Computed values

CsCl-type cesium bromide by vdW-DF3-opt2 → V/N 38.3 Å3/atom
Ba2YCu3O7 (Pmmm) by vdW-DF3-opt2 → Cu spin moment 0.00 μB
LiI (Fm-3m) by PET-MAD, harmonic, on a structure that the potential relaxed and DFT didn't → TO phonon wavenumber at the Brillouin zone centre 131 cm⁻¹ [measured: zone-centre TO phonon 141.6 cm⁻¹ (300 K)]
L12 YbIn3 by r²SCAN → sound velocity, longitudinal 3.30 km s⁻¹, v_T 1.94 km s⁻¹, Θ_D 221 K
green phase BaSm2CuO5 by HSEsol (remark: 4f levels left out) → calculated direct band gap 3.67 eV
D03 triiron aluminide by GGA-PBEsol → Fe spin moment 2.33 μB [measured: ordered moment 1.46 μB (D03, for Fe, Fe1 site)]
tetragonal spinel manganese(II,III) oxide by HSEsol → orientation-averaged shear modulus G 53.4 GPa, aggregate Young's modulus 144 GPa, isotropic Poisson ratio ν 0.344, elastic constant C11 295 GPa, elastic constant C12 92.1 GPa, elastic constant C13 114 GPa
B2 YMg by r²SCAN → elastic constant C33 59.1 GPa, elastic constant C44 44.0 GPa, elastic constant C66 44.0 GPa [measured: C44 39 GPa]
lithium metagermanate (Li2GeO3) (Cmc21) by revPBE → total (electronic + ionic) dielectric constant 7.3 [measured: static permittivity 6.36 (powder, Hakki-Coleman microwave resonator)]
niobium tin carbide MAX phase (P63/mmc) by BEEF-vdW → orientation-averaged shear modulus G 81.1 GPa, aggregate Young's modulus 208 GPa, isotropic Poisson ratio ν 0.281, elastic constant C11 253 GPa, elastic constant C12 94.8 GPa, elastic constant C13 120 GPa [measured: Young's modulus 216 GPa (211 MAX phase)]
rock-salt HfC (Fm-3m) by rVV10 → compression modulus 235 GPa [measured: bulk modulus 242 GPa (B1 NaCl, 298 K)]
inverse spinel magnesium ferrite (Imma) by r²SCAN → net magnetization 0.00 μB/atom [measured: MgFe2O4 (spinel, Fd-3m): saturation moment per atom 0.157 μB (0 K)]